Calculated properties

tetragonal Cs₂PbZnBr₆ (space group #87) by PET-OMat-S+D3(BJ) (machine-learned potential) → stiffness matrix element C44 5.79 GPa
trigonal TiWC (space group #156) by PET-OMat-S (machine-learned potential) → stiffness matrix element C44 86.59 GPa, Poisson's ratio (Hill) 0.297, speed of sound (longitudinal, polycrystalline) 5.852 km/s, transverse elastic wave velocity in the polycrystal 3.145 km/s, Debye temperature from elastic constants 448.4 K
Hf3Ge3N8 (space group R3) by PET-OMat-S (machine-learned potential) → stiffness matrix element C44 42.86 GPa, Poisson's ratio (Hill) 0.415, speed of sound (longitudinal, polycrystalline) 4.938 km/s, transverse elastic wave velocity in the polycrystal 1.877 km/s, Debye temperature from elastic constants 265.3 K
tetragonal Sr₂NbTiO₆ (space group #123) by MACE-MPA-0 (machine-learned potential) → stiffness matrix element C44 76.36 GPa
rhombohedral Ta₃Zr₂C₃Si₂ (space group #160) by PET-OMAD-S (machine-learned potential) → stiffness matrix element C44 45.49 GPa, Poisson's ratio (Hill) 0.348, speed of sound (longitudinal, polycrystalline) 5.230 km/s, transverse elastic wave velocity in the polycrystal 2.526 km/s, Debye temperature from elastic constants 351.3 K
InGa2AlO6 (space group R3) by MACE-MPA-0 (machine-learned potential) → stiffness matrix element C44 72.32 GPa, Poisson's ratio (Hill) 0.307, speed of sound (longitudinal, polycrystalline) 7.014 km/s, transverse elastic wave velocity in the polycrystal 3.704 km/s, Debye temperature from elastic constants 564.8 K
NbP (space group Fm-3m) by DFT (PBE) → stiffness matrix element C44 43.34 GPa, Poisson's ratio (Hill) 0.300, speed of sound (longitudinal, polycrystalline) 6.622 km/s, transverse elastic wave velocity in the polycrystal 3.540 km/s, Debye temperature from elastic constants 464.4 K
trigonal LaSc₂N₃ (space group #164) by DFT (PBEsol) → stiffness matrix element C44 115.6 GPa
LuIn3O6 (space group R3) by SevenNet-0+D3(BJ) (machine-learned potential) → stiffness matrix element C44 57.58 GPa, Poisson's ratio (Hill) 0.339, speed of sound (longitudinal, polycrystalline) 5.450 km/s, transverse elastic wave velocity in the polycrystal 2.691 km/s, Debye temperature from elastic constants 380.8 K
YPdSn (space group F-43m) by DFT (PBEsol) → stiffness matrix element C44 23.00 GPa, Poisson's ratio (Hill) 0.358, speed of sound (longitudinal, polycrystalline) 4.208 km/s, transverse elastic wave velocity in the polycrystal 1.977 km/s, Debye temperature from elastic constants 231.5 K
cubic ZrCoP (space group #216) by DFT (PBE) → stiffness matrix element C44 75.65 GPa, Poisson's ratio (Hill) 0.290, speed of sound (longitudinal, polycrystalline) 6.521 km/s, transverse elastic wave velocity in the polycrystal 3.547 km/s, Debye temperature from elastic constants 473.1 K
trigonal KTlBr₂ (space group #164) by SevenNet-l3i5 (machine-learned potential) → stiffness matrix element C44 8.38 GPa
Pb3Si (space group P-4m2) by SevenNet-0 (machine-learned potential) (remark: doubtful: it relaxed to a cell whose proportions differ from the given one's by over 8%) → stiffness matrix element C44 3.38 GPa, Poisson's ratio (Hill) 0.435, speed of sound (longitudinal, polycrystalline) 2.144 km/s, transverse elastic wave velocity in the polycrystal 0.729 km/s, Debye temperature from elastic constants 73.81 K
rhombohedral LuCoMnO₄ (space group #160) by PET-OMat-S (machine-learned potential) → stiffness matrix element C44 63.37 GPa
hexagonal HfWN₂ (space group #174) by PET-OMat-S (machine-learned potential) → stiffness matrix element C44 163.8 GPa, Poisson's ratio (Hill) 0.281, speed of sound (longitudinal, polycrystalline) 5.895 km/s, transverse elastic wave velocity in the polycrystal 3.256 km/s, Debye temperature from elastic constants 475.9 K
Sn3Si5 (space group R3m) by SevenNet-0 (machine-learned potential) → stiffness matrix element C44 18.41 GPa
tetragonal CuSnO₂ (space group #129) by MACE-MPA-0 (machine-learned potential) → stiffness matrix element C44 8.67 GPa
greenockite (cadmium sulfide) by MACE-MPA-0+D3(BJ) (machine-learned potential) → stiffness matrix element C44 10.13 GPa, Poisson's ratio (Hill) 0.405, speed of sound (longitudinal, polycrystalline) 3.866 km/s, transverse elastic wave velocity in the polycrystal 1.548 km/s, Debye temperature from elastic constants 177.8 K [experimental value: C44 = 14.9 GPa, Poisson's ratio = 0.364 (isotropic average of measured elastic constants), longitudinal speed of sound = 4.24 km/s (wurtzite), transverse speed of sound = 1.8 km/s (300 K), Debye temperature = 219 K]
w-indium nitride by GFN1-xTB (tight binding) → stiffness matrix element C44 22.83 GPa, Poisson's ratio (Hill) 0.335, empirical Vickers hardness estimate 4.311 GPa, speed of sound (longitudinal, polycrystalline) 4.326 km/s, transverse elastic wave velocity in the polycrystal 2.156 km/s, Debye temperature from elastic constants 277.9 K [experimental value: Vickers hardness = 11.2 GPa, Debye temperature = 660 K (wurtzite, calorimetric, calorimetry); InN (P63mc): C44 = 55 GPa (film, grazing-incidence inelastic x-ray scattering)]
trigonal Fe₂Co₇Pt (space group #156) by PET-OMat-S (machine-learned potential) → stiffness matrix element C44 34.14 GPa, Poisson's ratio (Hill) 0.350, speed of sound (longitudinal, polycrystalline) 4.747 km/s, transverse elastic wave velocity in the polycrystal 2.280 km/s, Debye temperature from elastic constants 336.3 K
rhombohedral ScInO₃ (space group #161) by MACE-MPA-0 (machine-learned potential) → stiffness matrix element C44 70.88 GPa
rhombohedral SnGe₄SiN₈ (space group #160) by PET-OMAD-S (machine-learned potential) → stiffness matrix element C44 131.6 GPa, Poisson's ratio (Hill) 0.225, empirical Vickers hardness estimate 23.59 GPa, speed of sound (longitudinal, polycrystalline) 8.299 km/s, transverse elastic wave velocity in the polycrystal 4.946 km/s, Debye temperature from elastic constants 751.5 K
tetragonal ordered Ge₂.₅Si₀.₅N₄ (space group #82) by PET-OMat-S (machine-learned potential) → stiffness matrix element C44 150.6 GPa, Poisson's ratio (Hill) 0.265, empirical Vickers hardness estimate 16.27 GPa, speed of sound (longitudinal, polycrystalline) 7.987 km/s, transverse elastic wave velocity in the polycrystal 4.519 km/s, Debye temperature from elastic constants 666.5 K
trigonal ZrSi₅C₆ (space group #156) by SevenNet-0 (machine-learned potential) → stiffness matrix element C44 35.50 GPa, Poisson's ratio (Hill) 0.340, speed of sound (longitudinal, polycrystalline) 8.979 km/s, transverse elastic wave velocity in the polycrystal 4.420 km/s, Debye temperature from elastic constants 656.8 K